CuAlCOCl4 (P-1): theory against experiment

Volume: calculated: HSE06+D3(BJ) 23.01 Å³/atom; r2SCAN+D3(BJ) 22.92 Å³/atom; DFT (LDA) 21.06 Å³/atom; rVV10 22.91 Å³/atom; PET-OMat-S+D3(BJ) (machine-learned potential) 22.97 Å³/atom; r2SCAN+rVV10 22.64 Å³/atom; r2SCAN+D4 23.17 Å³/atom | experiment: 24.41 Å³/atom (298 K, diffraction)